{"formula": "cubic HfMo₂", "sg": "#227", "xc": "PBE", "ρ_calc [g/cm^3]": 11.34, "mean nearest-neighbour (NN) spacing [Å]": 2.831, "length of lattice vector a [Å]": 7.571, "⟨dNN⟩ (Mo site, 6-fold coordination) [Å]": 2.677, "experiment": "a = 7.55 Å (diffraction); HfMo2 (phase not stated): density = 11.5 g/cm³ (approximate)"}
{"formula": "cubic PbSrZrSnO₆", "sg": "#216", "case": "same cell size and shape as BaSrZrSnO₆", "xc": "PBEsol", "computed E_gap [eV]": 3.1}
{"formula": "trigonal Mg₄V₂O₉", "sg": "#165", "xc": "PBEsol", "remark": "doubtful: it includes the strain energy of another functional's geometry", "formation energy from the elements [eV atom⁻¹]": -2.6}
{"formula": "rhombohedral ordered In₀.₇₅Al₀.₂₅As", "sg": "#160", "case": "-2.4% (0001) biaxial strain, out-of-plane dimension fixed", "xc": "PET-MAD-S 1.6 (machine-learned potential)", "strain energy Es [meV per atom]": 14.34, "average in-plane stress (σxx + σyy)/2 (tensile > 0) [GPa]": -3.756}
{"formula": "trigonal ordered MoS₀.₂₅Se₁.₂₅Te₀.₅", "sg": "#156", "case": "+1.6% (0001) biaxial strain, out-of-plane dimension fixed", "xc": "LDA", "computed E_gap [eV]": 0.3}
{"formula": "tetragonal Sr₂TiMnO₆", "sg": "#123", "xc": "PET-OMat-S (machine-learned potential)", "remark": "not the ground state", "atomic volume [Å^3/atom]": 12}
{"formula": "trigonal YMn₂Sb₂", "sg": "#164", "xc": "r2SCAN", "density of states N(E) averaged over approximately EF ± 0.2 eV [states/eV per atom]": 0.495, "largest local magnetic moment (spin contribution) [μ_B]": 3.893}
{"formula": "VBi2FeO6", "sg": "C2/c", "xc": "PBE+U", "formation energy from the elements [eV atom⁻¹]": -1.9}
{"formula": "tetragonal ordered KAgSe₀.₅Te₀.₅", "sg": "#99", "case": "under uniaxial strain of +1.6% in the [001] direction", "xc": "PBEsol", "strain energy Es [meV per atom]": 0.582, "axial stress under uniaxial loading (tensile positive) [GPa]": 0.440}
{"formula": "hexagonal LuTi₅", "sg": "#191", "xc": "MACE-MPA-0 (machine-learned potential)", "remark": "doubtful: it relaxed to a cell whose proportions differ from the given one's by over 8%", "lowest zone-center optical phonon frequency (negative if imaginary) [cm-1]": -125.6}
{"formula": "CdHg2Te3", "sg": "P3m1", "xc": "HSE06", "remark": "doubtful: differences from other cells or methods may come from unequal k-meshes, smearings or other settings", "computed direct gap Eg,dir [eV]": 0.366}
{"formula": "α-Al2S3", "sg": "P61", "case": "+2% biaxial strain in the (0001) plane", "xc": "PBE", "atomic volume [Å^3/atom]": 23}
{"formula": "trigonal Be₂TaScGe₂", "sg": "#164", "case": "under 4 GPa", "xc": "AM05", "atomic volume [Å^3/atom]": 14}
{"formula": "orthorhombic TaW₃Se₈", "sg": "#25", "case": "(010) in-plane biaxial strain of +3%", "xc": "PBE+D3(BJ)", "length of lattice vector a [Å]": 3.416, "cell length b [Å]": 12.55, "unit cell dimension c [Å]": 5.925, "ρ_calc [g/cm^3]": 8.915, "mean nearest-neighbour (NN) spacing [Å]": 2.564, "shortest Se nearest-neighbour distance [Å]": 2.558}
{"formula": "alpha-lithium aluminate", "sg": "#166", "case": "(11-20) in-plane biaxial strain of +1%", "xc": "PET-MAD-S 1.6 (machine-learned potential)", "strain energy Es [meV per atom]": 1.783, "average in-plane stress (σxx + σyy)/2 (tensile > 0) [GPa]": 3.511}
{"formula": "vacancy-ordered double perovskite cesium hexachlorostannate", "case": "+1.5% (001) biaxial strain, out-of-plane dimension fixed", "xc": "PBEsol", "computed E_gap [eV]": 2.6, "experiment": "unstrained Cs2SnCl6 (Fm-3m): optical gap = 4.89 eV (powder, diffuse reflectance)"}
{"formula": "tetragonal thorium diantimonide", "sg": "#129", "case": "(110) in-plane biaxial strain of +0.75%", "xc": "r2SCAN", "remark": "without LO-TO splitting", "highest optical phonon frequency at Γ [cm-1]": 140}
{"formula": "tetragonal Ge₃ZrHf₂O₉", "sg": "#123", "xc": "LDA", "remark": "doubtful", "me* [m_0]": 0.27}
{"formula": "W2MoS6", "case": "sheet, +0.5% biaxial strain in its plane", "xc": "PBE", "me* [m_0]": 0.36}
{"formula": "orthorhombic NbBi₂O₆", "sg": "#61", "xc": "r2SCAN", "density of states N(E) averaged over approximately EF ± 0.4 eV [states/eV per atom]": 0.423}
{"formula": "monoclinic HfNbTi₂O₈", "sg": "#8", "case": "(001) in-plane biaxial strain of -0.75%", "xc": "PBEsol", "longest O–neighbour distance in the first coordination sphere [Å]": 2.312, "ε⊥ (normal to the (001) plane) [%]": 0.561}
{"formula": "monoclinic WTi₂VO₈", "sg": "#6", "xc": "HSE06", "largest local magnetic moment (spin contribution) [μ_B]": 1.423}
{"formula": "Al2Se3", "sg": "R3", "case": "+0.75% biaxial strain in the (0001) plane", "xc": "r2SCAN", "ε⊥ (normal to the (0001) plane) [%]": -0.383}
{"formula": "GaAlO3", "sg": "R3m", "case": "-3% uniaxial strain along [1-100]", "xc": "PBE+D3(BJ)", "strain energy Es [meV per atom]": 5.533, "axial stress under uniaxial loading (tensile positive) [GPa]": -5.839}
{"formula": "beta-silicon nitride", "case": "under 15 GPa", "xc": "GFN1-xTB (tight binding)", "harmonic mean of the directional hole effective masses [m_0]": 1.592}
{"formula": "Sn2SSe3", "sg": "P3m1", "case": "+2% biaxial strain in the (0001) plane", "xc": "LDA", "atomic volume [Å^3/atom]": 24}
{"formula": "stannite copper manganese tin sulfide", "xc": "LDA", "magnetic moment [μ_B/atom]": 0.6, "experiment": "saturation moment per atom = 0.5875 μB (in a saturating field, 1.4 K, vibrating-sample magnetometry)"}
{"formula": "orthorhombic FeCoB₂", "sg": "#38", "xc": "PBE", "magnetic moment [μ_B/atom]": 0.2}
{"formula": "TiTaSi4", "sg": "C2/m", "case": "+0.5% biaxial strain in the (001) plane", "xc": "PBEsol", "longest Ti–neighbour distance in the first coordination sphere [Å]": 2.848, "ε⊥ (normal to the (001) plane) [%]": -0.384}
{"formula": "In2TeSe", "case": "sheet, -1% biaxial strain in its plane", "xc": "HSE06@PBE", "computed direct gap Eg,dir [eV]": 1.696}
{"formula": "rhombohedral ordered Hf₀.₇₅Ti₀.₂₅N", "sg": "#166", "xc": "MACE-MPA-0 (machine-learned potential)", "formation energy from the elements [eV atom⁻¹]": -1.8}
{"formula": "rhombohedral TiV₂Co₉", "sg": "#160", "xc": "PBE", "atomic volume [Å^3/atom]": 11}